Compound  Symmetry  Case  Method  Result  measured
Sn4Sb  R-3m  (01-15) surface  r2SCAN  work function 4.2 eV  -
LiH  P6$_3$/mmc  (0001) surface  r2SCAN  ionization energy 5.0 eV  -
W$_5$Si$_9$P  I4mm  -  r2SCAN  volume 13 Å³/atom  -
HgGa$_2$Si$_4$Se$_2$  P6$_3$/mmc  carriers: electrons  HSE06  least vertical distance from the electrons' band to the next, near its edge, in HSE06, up to 5 eV 0.00 eV; limited density-of-states mass of the electrons in HSE06 1.30 mₑ  -
LiBTe$_2$  I$\bar{4}$2d  -  HSE06  static permittivity 8  -
Zn2Ti3O8  P-1  (001) surface  r2SCAN  ionization energy 7.0 eV  -
NaAuGe$_2$Cl$_6$  Pa$\bar{3}$  -  r2SCAN  shear modulus 6 GPa; Young's modulus 14 GPa  -
ordered Hg$_{0.5}$Cd$_{0.5}$Te  I$\bar{4}$2d  temperature: 600, bands: hse06, carriers: holes, doping: 19  strained cells' levels (r2SCAN, without spin-orbit coupling)  holes' deformation potential 2.5 eV  -
Ba$_{12}$PdAu$_6$  R$\bar{3}$  -  r2SCAN  density 5.89 g/cm³; energy above competing phases 21 meV/atom; cohesive energy 3.16 eV/atom; states at Fermi level 0.79 per eV per atom  -
NaLaCo$_4$P$_4$  P4/mmm  -  r2SCAN  bulk modulus 104 GPa  -
BiIrSe$_3$  Pnma  temperature: 600, bands: hse06, carriers: electrons, doping: 19  AMSET without the carriers' screening of phonons (r2SCAN's bands fitted to HSE06's, with spin-orbit coupling)  Seebeck coefficient with 10¹⁹ electrons per cm³ at 600 K by AMSET -406 μV/K; peak power factor with electrons at 600 K by AMSET 16.1 μW/(cm K²); peak power factor with electrons at 600 K by AMSET along the best axis 24.9 μW/(cm K²); ratio of the best axis's peak power factor with electrons at 600 K by AMSET to the worst axis's at that doping 18.3; peak figure of merit with electrons at 600 K for an assumed lattice 0.64  -
CaV$_4$O$_{10}$  Pmm2  -  r2SCAN+DMFT at 600 K with no U on the anions  photon energy at which an insulator's absorption reaches 5 per μm by DMFT 3.1 eV; solar absorptance of a 200 nm film by DMFT 28 %; absorption coefficient at 633 nm by DMFT 1.9 per μm; reflectance at 633 nm by DMFT 15 %  -
MnGe2O6  P42/mnm  -  r2SCAN  net moment 0.0 μB/atom  -
Ba$_2$InTaS$_6$  P2$_1$/c  -  r2SCAN  energy of formation -1.6 eV/atom  -
CaCo$_5$O$_{10}$  C2/c  -  r2SCAN+U  lead of parallel spins over the best other order -16 meV per magnetic atom  -
SrHg$_3$Ti$_4$O$_{12}$  R3  -  HSEsol  energy of formation -2.4 eV/atom  -
YHfONTe  P$\bar{3}$m1  -  r2SCAN  bulk modulus 126 GPa  -
TcIrSi$_3$  P$\bar{4}$c2  -  r2SCAN  lattice thermal conductivity along a at 300 K by the Boltzmann equation in r2SCAN 4.99 W/(m K); lattice thermal conductivity along b at 300 K by the Boltzmann equation in r2SCAN 4.99 W/(m K); lattice thermal conductivity along c at 300 K by the Boltzmann equation in r2SCAN 3.64 W/(m K); free path beyond which half of the heat is carried at 300 K by the Boltzmann equation in r2SCAN 62.0 nm; mean lattice thermal conductivity with one isotope of each element at 300 K by the Boltzmann equation in r2SCAN 4.56 W/(m K); share of the heat-carrying phonons' scattering that is by four-phonon collisions at 300 K by the Boltzmann equation in r2SCAN 5.0 %  -
Ba$_3$NTe  Pm$\bar{3}$m  -  r2SCAN+rVV10  contrast of the reflectance between polarisations at 555 nm 0 points  -
BeAl10O16  R3m  -  r2SCAN  shear modulus 121 GPa; Young's modulus 306 GPa  -
K$_2$GeH$_2$  P$\bar{1}$  wavelength: 555, thickness: 200  r2SCAN, for the best-conducting or the mean polarisation  energy of the lowest plasmon for the best-conducting or the mean polarisation 1.55 eV  -
Be$_2$SiO$_4$  I$\bar{4}$2d  temperature: 300, mass of: Si, mass: 72.6  Boltzmann equation in r2SCAN, with Si's mass set to 72.6  mean lattice thermal conductivity at 300 K by the Boltzmann equation in r2SCAN, with one element's mass changed 66.21 W/(m K); lattice thermal conductivity in its best direction at 300 K by the Boltzmann equation in r2SCAN, with one element's mass changed 67.75 W/(m K); lattice thermal conductivity in its worst direction at 300 K by the Boltzmann equation in r2SCAN, with one element's mass changed 65.43 W/(m K); ratio of the best direction's lattice thermal conductivity to the worst's at 300 K by the Boltzmann equation in r2SCAN, with one element's mass changed 1.04; mean lattice thermal conductivity with one isotope of each element at 300 K by the Boltzmann equation in r2SCAN, with one element's mass changed 68.45 W/(m K); mean width of the phonons, as a share of their frequency, at 300 K by the Boltzmann equation in r2SCAN, with one element's mass changed 0.34 %  -
Pt$_3$TeSe$_3$  R3m  spin-orbit: if heavy  the Boltzmann equation for a metal (on r2SCAN's electron-phonon coupling, with PBEsol's spin-orbit correction)  phonon-limited resistivity at 300 K in r2SCAN, with any correction for spin-orbit coupling 29.18 μΩ cm; phonon-limited resistivity at 300 K along the best direction 21.41 μΩ cm; ratio of the highest to the lowest resistivity by direction 4.97; mean free path of electrons at 300 K in r2SCAN, with any correction for spin-orbit coupling 8.2 nm; Drude lifetime of the electrons at 300 K in r2SCAN, with any correction for spin-orbit coupling 14.2 fs; resistivity at 300 K of a square wire 8 nm wide in r2SCAN, with any correction for spin-orbit coupling 37.6 μΩ cm  -
half-Heusler MnCuSb  -  -  r2SCAN  bulk modulus 84 GPa  bulk modulus = 58.2 GPa (powder, synchrotron XRD in a diamond anvil cell)